{"compound": "Ru", "space_group": "Fm3̄m, No. 225", "method": "GGA-PBE", "V/N [Å^3/atom]": 13.8, "measured": "Ru (P63/mmc): volume = 13.55 Å³/atom (diffraction)"}
{"compound": "BaSrZr2O6", "space_group": "P4/mmm", "method": "BLYP", "V/N [Å^3/atom]": 15.3}
{"compound": "CuMnSb", "space_group": "I4̄m2, No. 119", "method": "GGA-PBEsol", "near-Fermi-level density of states (DOS, window half-width ≈ 0.4 eV) [states/eV per atom]": 0.331, "max. atomic spin moment ms [μB]": 4.194, "measured": "CuMnSb (cubic, F-43m): ordered moment = 3.9 μB (for Mn, 4.2 K)"}
{"compound": "PdPt2Ni", "space_group": "Pmmm", "system": "-3.6% uniaxial strain along [010], other dimensions held", "method": "DFT-LDA", "net spin moment [μ_B/atom]": 0.00}
{"compound": "ScNbB4", "space_group": "P6/mmm", "method": "r²SCAN", "V/N [Å^3/atom]": 9.5}
{"compound": "CrCuK₃O₄", "space_group": "Cmcm, No. 63", "method": "r²SCAN", "max. atomic spin moment ms [μB]": 3.440}
{"compound": "MgO", "space_group": "Fm-3m", "method": "rSCAN", "energy relative to wurtzite [meV/atom]": -112.9}
{"compound": "Ge₄TiV", "space_group": "F222, No. 22", "system": "+3% uniaxial strain along [010], other dimensions held", "method": "r²SCAN", "nearest-neighbor distance averaged over all atoms [angstrom]": 2.591, "minimum first-shell distance around V [angstrom]": 2.601, "first-shell V bond distance (max.) [angstrom]": 2.933}